Experimentally, CaTe (Fm-3m) has an optical gap of 4.1 eV.
Task: estimate the PBEsol0 result for rock-salt CaTe in Fm-3m.
Answer: calculated band gap 3.05 eV

Experimentally, AlAs (F-43m) at ambient pressure has a volume of 22.67 Å³/atom (diffraction).
Q: What does PBE+D3(BJ) give for zinc-blende aluminum arsenide in F-43m, no. 216 (at 2 GPa)?
A: The volume is 22.2 Å³ per atom.

Q: What does PBE+D3(BJ) give for rhombohedral Al5P3As2 in R3m, no. 160 (+4.5% equibiaxial strain in (0001))?
A: The mean electron effective mass is 0.35 electron masses.

Task: estimate the LDA (VWN) result for ScTiN2 in Pmmn.
Answer: calculated band gap 0.00 eV

Q: What does PBEsol give for monoclinic MoWP2As2 in Cm, no. 8 (uniaxial [001] strain of -1%)?
A: The lattice constant a is 11.45 Å, the lattice constant b is 3.204 Å, the lattice constant c is 5.078 Å, the density is 8.763 g/cm³, the mean distance to the nearest neighbour is 2.350 Å and the shortest distance from W to its first shell of neighbours is 2.460 Å.

Q: What does PBE give for orthorhombic W2Se3Te in Imm2, no. 44 (-3.6% equibiaxial strain in (010))?
A: The calculated smallest direct gap is 0.804 eV.

Q: What does PBE give for trigonal Al2ScYO6 in P-3m1, no. 164?
A: The formation energy is -3.22 eV per atom.

Q: What does PBE give for monoclinic Ge8SSe7 in Pm, no. 6?
A: The calculated band gap is 0.68 eV.